| Compound | Symmetry | Case | Method | Remark | Electron effective mass m* [mₑ] | experiment |
|---|---|---|---|---|---|---|
| SnSi5C6 | Cm | +1.2% biaxial strain in the (001) plane | PBE | - | 0.29 | - |
| ordered Sn0.1Si0.4Ge0.5 | I-4m2 | - | r²SCAN | - | 0.29 | - |
| BiSbS2I2 | Pmn21 | - | r2SCAN+rVV10 | - | 0.35 | - |
| cubic BaZrO3 | - | ε = +2.4% along [111], all other strain components zero | GLLB-SC | - | 0.59 | - |
| Y9Sc2InN12 | C2/m | - | PBE | doubtful | 0.26 | - |
| cubic SrTiO3 | Pm-3m | - | vdW-DF | - | 0.61 | electron mass = 1.5 mₑ (a cyclotron mass, at a low temperature, by quantum oscillations, on electron-doped single crystals) |
| wurtzite InP | - | - | PBEsol | - | 0.05 | InP (P63mc): electron mass = 0.078 m_e (nanostructure, along c, magneto-photoluminescence up to 29 T) |
| cubic Ba2BiSbO6 | - | (001) biaxial strain, ε = +1.2% | PBEsol+D3 | - | 0.29 | - |